Simulation summary

When HfZr2PbO8 (I-42m, #121) is calculated with HISS+SOC, the computed electronic band gap is 4.3 eV.
We ran PBEsol0 on Lu2Ga2SiGe3O14 (C2/m) and found that its computed electronic band gap is 4.2 eV.
We ran HSE06 on KInO2 (R-3m) and found that its computed electronic band gap is 3.7 eV.
We ran HSE06 on Pt2ZnCu5 (I4/mmm, #139) and found that its computed electronic band gap is 0.0 eV.
When Au2N2C2SO (Pm, #6) ((001) in-plane biaxial strain of +1%) is calculated with r2SCAN+D3(BJ), the computed electronic band gap is 1.9 eV.
When Ca4SeTe3 (Cmmm) is calculated with PBEsol, the computed electronic band gap is 1.3 eV.
When W3Mo3Al2 (Pmm2) is calculated with LDA, the computed electronic band gap is 0.0 eV.
When PdCu2Ga (P4/mmm, #123) is calculated with r2SCAN-L, the computed electronic band gap is 0.0 eV.
When ordered Zn0.2Hg0.8Se0.4Te0.6 (I-4m2, #119) is calculated with r2SCAN+rVV10, the computed electronic band gap is 0.0 eV.
We ran r2SCAN50 on AgInTe2O8 (C2/m, #12) and found that its computed electronic band gap is 5.4 eV.
When CdIn2SnO6 (R-3, #148) is calculated with B1WC, the computed electronic band gap is 2.2 eV.
We ran LDA on 1T-titanium(IV) selenide (P-3m1, #164) (+2.4% axial strain in the [11-20] direction) and found that its computed electronic band gap is 0.0 eV. Experimentally, unstrained TiSe2 (P-3m1) has a band gap of 0.07 eV.
We ran BEEF-vdW on ordered Sn0.4Si0.2Ge0.4 (Cm, #8) and found that its computed electronic band gap is 0.0 eV.
When Pb3Si2C3 (Fmm2) is calculated with HISS, the computed electronic band gap is 0.0 eV.
When BaTaNO2 (P4mm) is calculated with LDA, the computed electronic band gap is 0.6 eV. When BaTaNO2 (cubic perovskite, Pm-3m) is measured, the optical gap is 1.86 eV (powder, 298 K, UV-vis diffuse reflectance).
We ran HLE17 on CsKCd2SPo2 (Cm, #8) ((001) in-plane biaxial strain of +1.2%) and found that its computed electronic band gap is 1.7 eV.
When Cs2LiTlCl6 (Fm-3m, #225) ((001) in-plane biaxial strain of +1%) is calculated with HISS, the computed electronic band gap is 3.4 eV.
We ran HISS on TaW2MoN4 (Pmm2, #25) and found that its computed electronic band gap is 0.0 eV.
When InAl2N3 (P3m1, #156) ((10-10) in-plane biaxial strain of +1.5%) is calculated with HSE06, the computed electronic band gap is 2.0 eV.
When HfTaN2 (P6_3/mmc, #194) is calculated with optPBE-vdW, the computed electronic band gap is 0.0 eV.
We ran HSE06 on Ga2NAs (P-4m2) and found that its computed electronic band gap is 0.6 eV.
We ran HSE06 on CsCl3 (R-3m, #166) and found that its computed electronic band gap is 4.0 eV.
When CaSnTe2 (P4/mmm, #123) is calculated with r2SCAN0, the computed electronic band gap is 1.3 eV.
When Zr3RuPd2Al3 (P-62m, #189) is calculated with r2SCAN-L, the computed electronic band gap is 0.0 eV.